{"formula": "ordered Ta2.5Nb0.5Sn", "sg": "#115", "xc": "r²SCAN", "energy of formation [eV per atom]": -0.11}
{"formula": "VB2", "sg": "#141", "xc": "r²SCAN", "bulk modulus [GPa]": 300, "expt.": "VB2 (P6/mmm): bulk modulus 262 GPa (high-pressure X-ray diffraction)"}
{"formula": "Li2NiCuH6", "sg": "#225", "case": "spin-orbit: if heavy", "xc": "anisotropic Eliashberg theory in r2SCAN", "superconducting temperature by anisotropic Eliashberg theory in r2SCAN, with any correction for spin-orbit coupling [K]": 6.1}
{"formula": "ScNb2N2", "sg": "#164", "xc": "r2SCAN+D4", "volume [Å³ per atom]": 12.5}
{"formula": "Th3As4", "sg": "#220", "case": "temperature: 300", "xc": "derived from AMSET without the carriers' screening of phonons (r2SCAN's bands fitted to HSE06's, with spin-orbit coupling), and from the phonons' Boltzmann equation (r2SCAN)", "peak figure of merit with electrons at 600 K for the lattice scaled from 300 K": 0.51}
{"formula": "Heusler Ru2FeSi", "xc": "r²SCAN", "shear modulus [GPa]": 137, "Young's modulus [GPa]": 352}
{"formula": "HfTa8Pt8AuGa9", "sg": "#157", "xc": "r²SCAN", "shear modulus [GPa]": 75, "Young's modulus [GPa]": 199}
{"formula": "GaAlSe3", "sg": "Pnma", "xc": "r2SCAN+rVV10", "volume [Å³ per atom]": 23.9}
{"formula": "RbGaTe2", "sg": "C2/m", "xc": "r2SCAN+rVV10", "net moment [μB per atom]": 0.00}
{"formula": "ZnMnMo3O8(10-12)", "sg": "#186", "xc": "r2SCAN+U", "remark": "may be polar", "surface energy [J/m²]": 1.28}
{"formula": "Al7B18", "sg": "#166", "xc": "r²SCAN", "volume [Å³ per atom]": 8.8}
{"formula": "PbTa2O6", "sg": "#166", "xc": "r²SCAN", "net moment [μB per atom]": 0.00}
{"formula": "Zn4Ga5Al3O16", "sg": "R-3m", "case": "wavelength: 213, thickness: 1000, diameter: 30, bias: 2, gap: HSE06, bands: hse06", "xc": "a photodiode's simulation (drift-diffusion, with HSE06's gap and carriers and r2SCAN's spectrum)", "photodiode bandwidth [GHz]": 30.28, "quantum efficiency at 213 nm [%]": 100, "bandwidth-efficiency product [GHz]": 30.28, "saturation current density [A/cm²]": 4371.8}
{"formula": "2H-WSeS", "sg": "#186", "xc": "HSE06", "calculated least direct gap [eV]": 2.11, "expt.": "WSeS (alloy, P63/mmc): optical gap 1.77 eV (1 layer, micro-photoluminescence peak)"}
{"formula": "Li2CaTiO4", "sg": "#121", "xc": "HSE06", "calculated band gap [eV]": 6.40}
{"formula": "KNbO2", "sg": "#194", "xc": "r2SCANh", "calculated band gap [eV]": 1.89}